hybrid DFT (HSE06) predicts that BeCdHgSe3 (P3m1) (+0.5% biaxial strain in the (0001) plane) has a volume of 25.2 Å³/atom.
vdW-DF-C09 gives triclinic IFCl₂ (P1̄, triclinic) a volume of 24.2 Å³/atom.
DFT (PBEsol) gives Nb2N (I41/amd) a volume of 13.0 Å³/atom.
optPBE-vdW predicts that orthorhombic PVO₄ (Cmcm, orthorhombic) (↑↑ spin arrangement) (remark: doubtful: the cell isn't fully relaxed) has a volume of 11.0 Å³/atom. As measured, PVO4 (Cmcm) has a volume of 10.65 Å³/atom (diffraction).
PBEsol+D3(BJ) predicts that hexagonal Cs₄Rb₂SbP (P6̄m2, hexagonal) has a volume of 42.9 Å³/atom.
GAM gives rhombohedral CdHg₂S₂Se (R3m, rhombohedral) a volume of 29.3 Å³/atom.
SevenNet-l3i5 (machine-learned potential) predicts that Zr2GaB (R-3m) has a volume of 17.9 Å³/atom.
DFT (LDA) gives hexagonal LaB₄C₄ (P6̄m2, hexagonal) a volume of 12.5 Å³/atom.
DFT (PBEsol) predicts that Heusler FeCo₂Ge (Fm3̄m, cubic) (+1% (001) biaxial strain) has a volume of 11.3 Å³/atom.
HSE06+D3 gives tetragonal CO₂ (P4₂/mnm, tetragonal) (remark: doubtful: two programs disagree under rVV10) a volume of 15.1 Å³/atom. As measured, CO2 (Pa-3) has a volume of 14.82 Å³/atom (150 K, diffraction).
DFT (PBEsol) predicts that tetragonal TaPd₆Zn (P4/mmm, tetragonal) (at 9 GPa) has a volume of 14.0 Å³/atom.
OFR2 gives tetragonal Y₄LuP₅ (I4/m, tetragonal) (+3% (001) biaxial strain) a volume of 23.1 Å³/atom.
hybrid DFT (HSE06) predicts that orthorhombic LaCoRhPt₃ (Imma, orthorhombic) (remark: not the ground state) has a volume of 18.0 Å³/atom.
DFT (PBEsol) predicts that tetragonal ScZrBi (I4/mmm, tetragonal) (-4.5% (110) biaxial strain) has a volume of 21.9 Å³/atom.
MACE-MPA-0 (machine-learned potential) gives trigonal Cd₅SnS₅Se (P3m1, trigonal) a volume of 21.9 Å³/atom.
SOGGA gives tetragonal Ta₂Pd (I4/mcm, tetragonal) a volume of 16.9 Å³/atom.
DFT (r2SCAN) gives triclinic PdInF₆ (P1̄, triclinic) (uniaxial [100] strain of -2.4%) a volume of 13.4 Å³/atom.
DFT (r2SCAN) gives orthorhombic Y₃BiO₇ (Cmcm, orthorhombic) a volume of 13.9 Å³/atom.
DFT (r2SCAN) gives tetragonal Lu₂CuO₄ (I4/mmm, tetragonal) a volume of 11.8 Å³/atom.
DFT (r2SCAN) predicts that hexagonal CrMoPt₆ (P6̄m2, hexagonal) has a volume of 15.1 Å³/atom.
rVV10 gives C4H10N2O4 (P212121) a volume of 7.9 Å³/atom. Experiment gives C4H10N2O4 (P212121) a volume of 8.11 Å³/atom (diffraction).
DFT (PBEsol) predicts that LiZr3O6 (Cm) has a volume of 12.4 Å³/atom.
DFT (PBEsol) gives X2-Y₂SiO₅ (C2/c, monoclinic) (+1% (010) biaxial strain) a volume of 13.5 Å³/atom. In the lab, unstrained Y2SiO5 (C2/c) shows a volume of 13.32 Å³/atom (diffraction).
N12 predicts that orthorhombic Ag₂HgGeSe₄ (Pmn2₁, orthorhombic) (+1% (001) biaxial strain) has a volume of 26.7 Å³/atom.